We ran DFT (PBEsol) on LiAlSe2 (Fdd2) and found that its strong optical absorption onset E_onset at 10 μm⁻¹ is 3.791 eV, its R(589 nm) is 19.08 %, its real part of the complex refractive index at 589 nm is 2.551, its imaginary part of the refractive index at 589 nm is 0.000, its real part of the complex refractive index at 193 nm is 2.183 and its imaginary part of the refractive index at 193 nm is 1.949. In the lab, InN (P63mc) at ambient pressure shows a volume of 15.39 Å³/atom (diffraction). When InN (F-43m) (under 5 GPa pressure) is calculated with HSE06 hybrid DFT, the cell volume per atom is 15.0 Å³ per atom.